We ran r2SCAN meta-GGA on MgLi₂O₂ (P-3m1, No. 164) and found that its density is 2.77 g/cm³, its energy above competing phases is 31 meV/atom and its cohesive energy is 4.45 eV/atom.
We ran r2SCAN meta-GGA on SnRuTc₂Zr₄Ba (P4/nmm, No. 129) and found that its bulk modulus is 64 GPa.
When SrLi₄Cs₂Ge₁₆Si₈P₂₄ (P4/m, No. 83) is calculated with r2SCAN+rVV10 (remark: with most of the surface rearranged), the mean surface energy of the equilibrium shape is 0.45 J/m², the share of the equilibrium shape on its main form of face is 51 %, the flatness of the equilibrium shape is 1, the elongation of the equilibrium shape is 2.85, the sphericity of the equilibrium shape is 0.82 and the formation energy of a 5 nm particle is -0.176 eV per atom.
When FeO (I4/mmm) is calculated with r2SCAN+U+rVV10, the net magnetic moment is 0.0 μB/atom.
We ran r2SCAN meta-GGA on a neutral Al vacancy defect (VAl) in Al₂Ta₃C (P4₁32, No. 213) and found that its change of the net moment by a vacancy is 0.00 μB.
When Ta₁₇SbN₃₀ (Amm2, No. 38) is calculated with r2SCAN meta-GGA, the volume is 13 Å³/atom.
We ran r2SCAN meta-GGA on AgAc₂PO₂ (P6₃/mmc, No. 194) and found that its bulk modulus is 96 GPa.
When polar corundum gallium ferrite is calculated with r2SCAN+U, the calculated band gap is 2.8 eV. As measured, FeGaO3 (rhombohedral, R3c) has a band gap of 2.26 eV (film, nanostructure, UV-vis absorption).
We ran G0W0@r2SCAN on RbClO4 (Pnma) and found that its calculated band gap by G0W0 is 10.14 eV.
We ran r2SCAN meta-GGA on IrRu₂Pt₂CuO₁₂ (Cmmm, No. 65) and found that its largest atomic moment is 0.69 μB, its magnetisation is 0.00 T, its size of the spin polarisation at Fermi level is 0.00 % and its lead of parallel spins over the best other order is -16 meV per magnetic atom.
When RbCsSiTe₃ (P-1, No. 2) is calculated with GGA-PBEsol, the bulk modulus is 10 GPa.
When dibarium silicide(001) surface (Pnma, No. 62) is calculated with RPBE (remark: on (001), next to Ba and Si), the barrier to splitting adsorbed N2 in RPBE is 0.60 eV and the energy of N2's fragments side by side in RPBE is -1.69 eV.